[SevenNet-l3i5 (machine-learned potential)] CsKPbF6 (space group P312): bulk modulus B0 = 15 GPa
[PET-OMAD-S (machine-learned potential)] herzenbergite (tin monosulfide), pressure: 3 GPa: bulk modulus B0 = 58 GPa [observed: SnS (Pnma): bulk modulus = 36.6 GPa (synchrotron powder XRD under pressure)]
[PBEsol] trigonal Ca₃Be₂Cu₂As₄ (space group P-3m1): bulk modulus B0 = 73 GPa
[PBEsol] tetragonal GaAl₂As₂Sb (space group I-4m2): bulk modulus B0 = 64 GPa
[SevenNet-l3i5 (machine-learned potential)] hexagonal Nb₄InC₂S (space group P-6m2): bulk modulus B0 = 154 GPa
[PET-MAD-S 1.6 (machine-learned potential)] cubic IrRhZnSn (space group F-43m): bulk modulus B0 = 175 GPa
[HSE06] ZrWCoSi2 (space group I-4m2) (remark: doubtful): bulk modulus B0 = 183 GPa
[PBEsol] tetragonal NbRu₂RhAl₂ (space group P4mm): bulk modulus B0 = 219 GPa
[PBEsol] tetragonal Cs₂ScCl₅ (space group P4/mmm): bulk modulus B0 = 12 GPa
[PBEsol] rhombohedral Ga₂Al₂BAs₅ (space group R3m): bulk modulus B0 = 77 GPa
[PBEsol] cubic MgZrIrCu (space group F-43m): bulk modulus B0 = 148 GPa
[PET-OMAD-S (machine-learned potential)] orthorhombic ordered Si₀.₅Ge₀.₅ (space group Pmma): bulk modulus B0 = 76 GPa